[DFT (LDA)] rhombohedral GST124 (space group R3m, rhombohedral), 2D slab, 2-layer slab (remark: doubtful): WF = 5.37 eV
[DFT (r2SCAN)] HfNb2VC4 (space group R3m), (11-20) surface, 6.3 Å film: WF = 3.75 eV
[RPBE] Pt2GeSi (space group Pmma), (100) surface, 7.5 Å film: WF = 4.72 eV
[WC] RhCo (space group P63/mmc), (10-10) surface, 4.5 Å film: WF = 4.93 eV
[DFT (PBEsol)] Ru2GaAl (space group P4/mmm), (110) surface, 8.4 Å film: WF = 4.76 eV
[rev-vdW-DF2] PbGeCTe (space group R3m), sheet, 3 layers (remark: doubtful): WF = 3.52 eV
[revPBE] hexagonal HfMoN2 (space group P-6m2, hexagonal), (11-20) surface plane, 8.8 Å thick film: WF = 3.53 eV
[DFT (LDA)] tetragonal ThPd2Si2 (space group I4/mmm, tetragonal), (100) surface plane, 10.4 Å thick film: WF = 4.35 eV
[DFT (PBEsol)] tetragonal Zr2Ni (space group I4/mcm, tetragonal), (101) surface plane, 4.0 Å thick film: WF = 3.63 eV
[PBEsol+D3(BJ)] monoclinic Au3CuSn4 (space group C2/m, monoclinic), (100) surface plane, 16.1 Å thick film: WF = 4.60 eV
[DFT (PBEsol)] PdNi5 (space group P2/m), (001) surface, 6.1 Å film: WF = 5.16 eV
[DFT (r2SCAN)] tetragonal NbVO4 (space group I41md, tetragonal), (110) surface plane, 7.0 Å thick film: WF = 5.53 eV
[SCAN] CrB-type YGe (space group Cmcm), (010) surface, 21.5 Å film: WF = 2.62 eV
[DFT (PBEsol)] orthorhombic AgPbSn (space group Fmmm, orthorhombic), (110) surface plane, 4.9 Å thick film: WF = 4.15 eV
[DFT (PBE)] orthorhombic Co2NiSi6 (space group Immm, orthorhombic), (100) surface plane, 7.6 Å thick film: WF = 4.99 eV
[r2SCAN+SOC] AgSe, (110)-oriented slab, thickness ≈ 10 Å: WF = 6.03 eV
[BLYP] trigonal Ga2CO (space group P3m1, trigonal), (11-20) surface plane, 6.7 Å thick film: WF = 4.81 eV
[DFT (PBE)] lanthanum monoselenide, (001)-oriented slab, thickness ≈ 9 Å, Lu substituted for the outermost La: WF = 3.11 eV
[DFT (LDA)] alpha-SnO (space group P4/nmm), sheet, 5 layers (remark: doubtful): WF = 4.24 eV; vs measured: SnO (P4/nmm): work function = 5.2 eV (film)
[DFT (r2SCAN)] Ni2P (space group P-62m), (10-10) surface, 10.1 Å film: WF = 5.02 eV
[DFT (r2SCAN)] monoclinic barium pernitride (space group C2/c, monoclinic), (010) surface plane, 6.5 Å thick film: WF = 1.82 eV
[DFT (LDA)] Ba2Ag2CS (space group P-6m2), (11-20) surface, 4.3 Å film: WF = 2.82 eV
[DFT (PBEsol)] monoclinic Ag2CuSn (space group P21/m, monoclinic), (100) surface plane, 14.6 Å thick film: WF = 4.40 eV
[DFT (r2SCAN)] tetragonal MnFeNi2 (space group I-4m2, tetragonal), (100) surface plane, 7.1 Å thick film: WF = 4.25 eV
[DFT (r2SCAN)] orthorhombic TiNiSi2 (space group Pmn21, orthorhombic), (100) surface plane, 9.5 Å thick film: WF = 4.34 eV
[DFT (PBEsol)] Zr2AlN (space group P63/mmc), (10-10) surface, 14.0 Å film: WF = 3.83 eV
[RPBE] TiMoN2 (space group P-6m2), (11-20) surface, 3.5 Å film: WF = 3.37 eV
[DFT (PBE)] Sr4In2PN (space group Amm2), (010) surface, 9.8 Å film: WF = 3.18 eV
[DFT (PBE)] ScNbGa2, (110)-oriented slab, thickness ≈ 8 Å: WF = 3.73 eV
[DFT (LDA)] ZrSnSe4 (space group P2/m), sheet, 1 layer: WF = 6.04 eV
[DFT (LDA)] trigonal ZrSeTe (space group P-3m1, trigonal), 2D slab, 1-layer: WF = 5.14 eV
[DFT (PBEsol)] tungsten disilicide, (110)-oriented slab, thickness ≈ 9 Å, Mo substituted for the outermost W: WF = 4.34 eV